DFT results

BaCdPF (P4/nmm); MACE-MPA-0 (machine-learned potential); mean atomic volume 23 A^3/atom
Co₃PtPd₈Ni₄ (R3m); MACE-MPA-0 (machine-learned potential); mean atomic volume 14 A^3/atom
Ga₃InP₃As (P1); GGA-PBEsol; mean atomic volume 22 A^3/atom
ordered Cd₀.₇₅Hg₀.₂₅Se (Pc); PET-OMat-S (machine-learned potential); mean atomic volume 30 A^3/atom
InSb₂Se₄Br (C2/m); MACE-MPA-0+D3(BJ) (machine-learned potential); mean atomic volume 28 A^3/atom; vs expt.: volume 27.35 Å³/atom (293 K, diffraction)
Ta₃B₄ (Immm); PET-MAD-S 1.6 (machine-learned potential); mean atomic volume 10 A^3/atom; vs expt.: volume 10.30 Å³/atom (diffraction)
CdI2-type HfSe₂; rev-vdW-DF2; mean atomic volume 25 A^3/atom
Te₅Se₃ (I4/mmm); GGA-PBEsol; mean atomic volume 28 A^3/atom